Calculated properties

Calculations on CaScCF (#59) with DFT-r2SCAN yield a magnetization M of 0.00 μB/atom. Calculations on MnF₃ (#148) with r2SCAN+U yield an enthalpy of formation of -2.76 eV atom⁻¹. As measured, MnF3 (C2/c) has a formation enthalpy of -261 kcal/mol, or -2.83 eV/atom (298.15 K). Calculations on Sr₂YAlO₅ (#12) with DFT-r2SCAN yield a theoretical density of 5.24 g cm⁻³ and a cohesive energy of the solid of 6.20 eV atom⁻¹. Calculations on MnInAl₂ (#129) with DFT-r2SCAN yield a volume of 18.3 A^3/atom. Calculations on La₂Fe₃Si₄ (#63) with DFT-r2SCAN yield an enthalpy of formation of -0.52 eV atom⁻¹. Calculations on KSeO₂F (#62) with DFT-r2SCAN yield a volume of 17.6 A^3/atom. Calculations on ScAs₃Se₆ (#11) with r2SCAN+rVV10 yield an enthalpy of formation of -0.57 eV atom⁻¹. Calculations on Ca₃HfO₅ (#194) with DFT-r2SCAN yield a theoretical density of 4.81 g cm⁻³, an E_compound − E_competing phases of 235 meV/atom and a cohesive energy of the solid of 6.20 eV atom⁻¹. Calculations on ScRhCu₂ (#99) with DFT-r2SCAN yield an enthalpy of formation of -0.41 eV atom⁻¹. With DFT-r2SCAN, we obtain for Ru₃B₄ (#71) a shear modulus G of 99 GPa and a tensile modulus of 268 GPa. With r2SCAN+rVV10, we obtain for In₂TeSe₂ (#109) a volume of 33.9 A^3/atom. Calculations on Ca₃Y₂Sb₄ (#146) with DFT-r2SCAN yield a calculated direct gap Eg^dir of 0.76 eV. Calculations on KSrGeNbO6 (F-43m) with a learned potential, quasi-harmonic to first order, on a structure that the potential relaxed and DFT didn't yield a MLIP-predicted CLTE at room temperature, averaged over the three axes of 7.4 10⁻⁶/K, a MLIP-predicted mean CLTE, 300 K to 1000 K of 8.9 10⁻⁶/K, an average Grüneisen parameter at room temperature from a machine-learning potential of 1.60, a constant-volume temperature derivative of pressure at room temperature from a machine-learned force field of 4.42 MPa/K, an a-axis CTE at room temperature (MLIP) of 7.4 10⁻⁶/K and a linear thermal expansion coefficient along the b axis at room temperature from a machine-learned potential of 7.4 10⁻⁶/K. With DFT-PBEsol, we obtain for Pt2MoO7 (P21/c) a shear modulus G of 82 GPa and a tensile modulus of 210 GPa. With DFT-r2SCAN, we obtain for MoReC (#33) a volume of 12.1 A^3/atom. With r2SCAN+rVV10, we obtain for Ti₂WO₇ (#4) a volume of 12.2 A^3/atom. Calculations on AuGeSe₃ (#2) with r2SCAN+rVV10 yield an enthalpy of formation of -0.19 eV atom⁻¹. Calculations on Co₄B₆O₁₃ (#217) (element: Co) with PBEsol+U+V (U and V by linear response) yield a PBEsol+U+V max. site moment of 2.52 Bohr magnetons. Calculations on LiGeSe (C2/c) with r2SCAN+rVV10 yield a compression modulus of 34 GPa. With r2SCAN+rVV10, we obtain for P₂O₅ (#31) a volume of 12.1 A^3/atom. In experiments on P2O5 (Pnma), the volume is 11.69 Å³/atom (diffraction). With r2SCAN+U, we obtain for MnFeF6 (C2/c) a volume of 12.6 A^3/atom. With r2SCAN+rVV10, we obtain for CdZnSnSb₂Te (#156) a volume of 32.2 A^3/atom. Calculations on CrNi₂Ir (#131) with DFT-r2SCAN yield a volume of 12.0 A^3/atom. Calculations on LiMg2Fe3Te6 (P-31m) (double counting: fixed, bands: pbesol, kelvin: 600) with PBEsol+DMFT at 600 K with a fixed double counting, paramagnetic yield a charge gap of the paramagnetic DMFT solution of 0.0 eV, a largest persistent on-site moment along one axis in the paramagnetic DMFT solution of 3.01 Bohr magnetons and a largest unscreened (instantaneous) local moment along one axis within DMFT of 3.12 Bohr magnetons.